formula  symmetry  method  remark  result  experiment
HfTa2Nb2C5  Imm2  DFT-PBEsol  -  shear modulus (Hill average) 223.3 GPa; Young's modulus (Hill average) 541.7 GPa; Poisson's ratio (Hill average) 0.213; longitudinal speed of sound in a polycrystal 7.247 km/s; transverse speed of sound in a polycrystal 4.376 km/s; elastic Debye temperature 643.8 K  -
Y3GaO6  R3  DFT-PBE  -  shear modulus (Hill average) 57.77 GPa; Young's modulus (Hill average) 152.4 GPa; highest zone-centre vibration of the computed cell 584.8 cm⁻¹; energy of mixing from Y2O3 and Ga2O3 in the R-3c structure 54.22 meV/atom; Poisson's ratio (Hill average) 0.319; longitudinal speed of sound in a polycrystal 6.368 km/s  -
SiGe3  P-4m2  DFT-PBE  -  shear modulus (Hill average) 51.17 GPa; Young's modulus (Hill average) 122.2 GPa; energy of mixing from Si and Ge in the Fd-3m structure 17.05 meV/atom; Poisson's ratio (Hill average) 0.195; longitudinal speed of sound in a polycrystal 5.512 km/s; transverse speed of sound in a polycrystal 3.395 km/s  -
In3Al2P3As2  Cm  PET-MAD-S 1.6 (machine-learned potential)  -  shear modulus (Hill average) 33.99 GPa; Young's modulus (Hill average) 86.99 GPa; highest zone-centre vibration of the computed cell 412.5 cm⁻¹; Poisson's ratio (Hill average) 0.280; Vickers hardness (empirical estimate) 5.132 GPa; longitudinal speed of sound in a polycrystal 5.056 km/s  -
L12 Ni3Pt  Pm-3m  MEAM (force field)  -  shear modulus (Hill average) 88.28 GPa; Young's modulus (Hill average) 231.8 GPa; energy of mixing from Pt and Ni in the Fm-3m structure -112.9 meV/atom  -
Mg4SiGe3N8  P1  PET-MAD-S 1.6 (machine-learned potential)  -  shear modulus (Hill average) 97.43 GPa; Young's modulus (Hill average) 243.4 GPa; highest zone-centre vibration of the computed cell 851.9 cm⁻¹; energy of mixing from MgGeN2 and MgSiN2 in the Pna21 structure 2.372 meV/atom; Poisson's ratio (Hill average) 0.249; longitudinal speed of sound in a polycrystal 8.411 km/s  -
In2Ga5P5As2  R3m  DFT-PBE  -  shear modulus (Hill average) 40.59 GPa; Young's modulus (Hill average) 101.0 GPa; elastic constant C11 124.8 GPa; elastic constant C12 37.86 GPa  -
NaCd3  Fm-3m  MACE-MPA-0 (machine-learned potential)  -  shear modulus (Hill average) 9.18 GPa; Young's modulus (Hill average) 24.78 GPa; elastic constant C11 29.62 GPa; elastic constant C12 26.56 GPa; elastic constant C44 23.76 GPa; Poisson's ratio (Hill average) 0.350  -
AgCuSn  I4/mmm  PET-MAD-S 1.6 (machine-learned potential)  -  shear modulus (Hill average) 14.39 GPa; Young's modulus (Hill average) 40.68 GPa; elastic constant C11 104.6 GPa; elastic constant C12 49.23 GPa; elastic constant C13 68.99 GPa; elastic constant C33 140.6 GPa  -
Zr3CN  R-3  PET-OMat-S (machine-learned potential)  -  shear modulus (Hill average) 94.77 GPa; Young's modulus (Hill average) 241.2 GPa; elastic constant C11 297.1 GPa; elastic constant C12 117.3 GPa; elastic constant C13 109.2 GPa; elastic constant C33 324.2 GPa  -
BaTeO4  I41/a  MACE-MPA-0 (machine-learned potential)  -  shear modulus (Hill average) 24.46 GPa; Young's modulus (Hill average) 64.24 GPa; elastic constant C11 93.18 GPa; elastic constant C12 48.99 GPa; elastic constant C13 38.98 GPa; elastic constant C33 79.73 GPa  -
zinc-blende GaSb  F-43m  DFT-PBEsol  -  shear modulus (Hill average) 30.70 GPa; Young's modulus (Hill average) 76.94 GPa; elastic constant C11 80.88 GPa; elastic constant C12 37.45 GPa; elastic constant C44 38.72 GPa; Poisson's ratio (Hill average) 0.253  shear modulus 35.4 GPa (zincblende, isotropic polycrystal average), Young's modulus 88 GPa (zincblende, isotropic polycrystal average), C11 88.4 GPa (at 298 K, from ultrasonic wave velocities), C12 40.2 GPa (zincblende, 300 K), C44 43.25 GPa, Poisson's ratio 0.31 (zincblende)
Pb2SeS  P4/mmm  DFT-r2SCAN  -  shear modulus (Hill average) 30.04 GPa; Young's modulus (Hill average) 76.02 GPa; energy of mixing from PbSe and PbS in the Fm-3m structure 12.84 meV/atom; Poisson's ratio (Hill average) 0.265; longitudinal speed of sound in a polycrystal 3.484 km/s; transverse speed of sound in a polycrystal 1.969 km/s  -
ScInGa2O6  R3  MACE-MPA-0 (machine-learned potential)  -  shear modulus (Hill average) 72.64 GPa; Young's modulus (Hill average) 191.6 GPa; elastic constant C11 295.3 GPa; elastic constant C12 144.6 GPa; elastic constant C13 109.4 GPa; elastic constant C33 273.1 GPa  -
ordered Hf0.75Zr0.25  P-6m2  PET-OMat-S (machine-learned potential)  -  shear modulus (Hill average) 52.60 GPa; Young's modulus (Hill average) 134.6 GPa; elastic constant C11 171.9 GPa; elastic constant C12 60.66 GPa; elastic constant C13 63.82 GPa; elastic constant C33 197.6 GPa  -
CdSnP2  R3m  MACE-MPA-0 (machine-learned potential)  -  shear modulus (Hill average) 14.46 GPa; Young's modulus (Hill average) 39.78 GPa; elastic constant C11 79.84 GPa; elastic constant C12 51.47 GPa; elastic constant C13 31.99 GPa; elastic constant C33 87.74 GPa  -
Si3Ge2Sn  P3m1  PET-OMAD-S (machine-learned potential)  -  shear modulus (Hill average) 33.93 GPa; Young's modulus (Hill average) 87.32 GPa; elastic constant C11 119.3 GPa; elastic constant C12 44.95 GPa; elastic constant C13 38.58 GPa; elastic constant C33 131.7 GPa  -
ZrIn2N3  Immm  MACE-MPA-0 (machine-learned potential)  -  shear modulus (Hill average) 42.81 GPa; Young's modulus (Hill average) 116.5 GPa; highest zone-centre vibration of the computed cell 366.2 cm⁻¹; Poisson's ratio (Hill average) 0.361; longitudinal speed of sound in a polycrystal 5.087 km/s; transverse speed of sound in a polycrystal 2.374 km/s  -
BaSrCuO3  Pmmn  SevenNet-l3i5 (machine-learned potential)  -  shear modulus (Hill average) 45.13 GPa; Young's modulus (Hill average) 115.4 GPa  -
L12 LaSn3  Pm-3m  PET-OMat-S (machine-learned potential)  -  shear modulus (Hill average) 30.39 GPa; Young's modulus (Hill average) 76.54 GPa; elastic constant C11 87.62 GPa; elastic constant C12 35.75 GPa; elastic constant C44 33.77 GPa; Poisson's ratio (Hill average) 0.260  Young's modulus 64 GPa (nanoindentation), C11 70.5 GPa (295 K, inelastic neutron scattering), C12 42 GPa (295 K, inelastic neutron scattering), C44 33.5 GPa (295 K, inelastic neutron scattering)
Ga3AlSbPAs2  Pm  DFT-PBEsol  -  shear modulus (Hill average) 40.51 GPa; Young's modulus (Hill average) 101.5 GPa; highest zone-centre vibration of the computed cell 397.2 cm⁻¹; energy of mixing from Ga3AlP2As2 and Ga3AlSb2As2 in the Pm structure 13.21 meV/atom  -
Cd2AsCl  P3m1  DFT-PBE  doubtful  shear modulus (Hill average) 5.03 GPa; Young's modulus (Hill average) 14.14 GPa; elastic constant C11 49.26 GPa; elastic constant C12 43.10 GPa; elastic constant C13 12.23 GPa; elastic constant C33 24.56 GPa  -
BaSrZrTiO6  Pmmm  rigid-ion Morse (force field)  -  shear modulus (Hill average) 95.28 GPa; Young's modulus (Hill average) 241.3 GPa; highest zone-centre vibration of the computed cell 900.8 cm⁻¹; Poisson's ratio (Hill average) 0.266; longitudinal speed of sound in a polycrystal 7.268 km/s; transverse speed of sound in a polycrystal 4.102 km/s  -
CsRbPtCl3Br3  R3m  DFT-PBE  -  shear modulus (Hill average) 4.89 GPa; Young's modulus (Hill average) 12.41 GPa; elastic constant C11 15.94 GPa; elastic constant C12 5.70 GPa; elastic constant C13 5.30 GPa; elastic constant C33 16.33 GPa  -
Co2Cu3  Immm  MACE-MPA-0 (machine-learned potential)  -  shear modulus (Hill average) 63.92 GPa; Young's modulus (Hill average) 167.4 GPa  -
Ga4AlP2As3  R3m  PET-OMat-S+D3(BJ) (machine-learned potential)  -  shear modulus (Hill average) 42.41 GPa; Young's modulus (Hill average) 106.6 GPa; elastic constant C11 137.8 GPa; elastic constant C12 44.93 GPa; elastic constant C13 36.10 GPa; elastic constant C33 147.7 GPa  -
Hf2ZrTi2N5  C2/m  PET-OMAD-S (machine-learned potential)  -  shear modulus (Hill average) 147.2 GPa; Young's modulus (Hill average) 370.4 GPa; Poisson's ratio (Hill average) 0.259; longitudinal speed of sound in a polycrystal 6.884 km/s; transverse speed of sound in a polycrystal 3.929 km/s; elastic Debye temperature 590.0 K  -
MnFeNi  P3m1  MEAM (force field)  -  shear modulus (Hill average) 55.25 GPa; Young's modulus (Hill average) 149.1 GPa; elastic constant C11 262.0 GPa; elastic constant C12 126.6 GPa; elastic constant C13 109.4 GPa; elastic constant C33 263.9 GPa  MnFeNi (alloy, Fm-3m): shear modulus 76.1 GPa (293 K)
Sr4AlTaO8  C2/m  SevenNet-0 (machine-learned potential)  -  shear modulus (Hill average) 67.97 GPa; Young's modulus (Hill average) 171.5 GPa  -
HfTa2C3  I4/mmm  PET-OMAD-S (machine-learned potential)  -  shear modulus (Hill average) 163.1 GPa; Young's modulus (Hill average) 410.0 GPa; elastic constant C11 487.3 GPa; elastic constant C12 246.6 GPa; elastic constant C13 105.2 GPa; elastic constant C33 639.1 GPa  -
K2NiO2  I4/mmm  DFT-PBE  -  shear modulus (Hill average) 14.59 GPa; Young's modulus (Hill average) 37.22 GPa; elastic constant C11 40.04 GPa; elastic constant C12 15.97 GPa; elastic constant C13 17.65 GPa; elastic constant C33 76.62 GPa  -
D03 Mg3La  -  PET-OMAD-S (machine-learned potential)  -  shear modulus (Hill average) 17.32 GPa; Young's modulus (Hill average) 44.52 GPa; elastic constant C11 45.56 GPa; elastic constant C12 29.05 GPa; elastic constant C44 28.30 GPa; Poisson's ratio (Hill average) 0.285  -